formula & symmetry & system & method & result & lab value \\
\hline
body-centered tetragonal In & - & at 2 GPa & WC & density of states within about 0.2 eV of the Fermi level 0.438 states/eV per atom; mean Fermi velocity 15.54 10⁵ m/s; Drude plasma energy (mean over directions) 10.99 eV; Drude plasma energy (in the basal plane) 11.19 eV; Drude plasma energy (along c) 10.58 eV; resistivity times mean free path, ρλ (mean over directions) 6.794 10⁻¹⁶ Ω m² & In (I4/mmm) at ambient pressure: plasma energy 10.9 eV (unrestricted Drude plus two-Lorentz fit) \\
AlBNAs & R3m & - & DFT (PBEsol) & bulk modulus 153 GPa & - \\